Simulation summary

PET-MAD-S 1.6+D3(BJ) (machine-learned potential) run on Hf2TiSi3C6 (Cm) finished: bulk modulus B0 = 192 GPa
DFT (PBEsol) run on tungsten monophosphide, thin (11-20)-oriented layer, about 10 Å thick, with N for the outermost P finished: vacuum work function = 4.30 eV
DFT (PBEsol) run on zirconium titanate(110) (Pmc21), 7.1 Å film finished: computed VBM–CBM gap = 3.52 eV [measured: bulk ZrTiO4 (alloy, Pbcn): band gap 3.65 eV (diffuse reflectance at room temperature)]
HSE06 hybrid DFT run on sodium bismuth disulfide (R-3m) finished: computed minimum direct energy gap = 2.267 eV [measured: NaBiS2 (alloy, Fm-3m): band gap 1.4 eV (nanostructure, optical absorption)]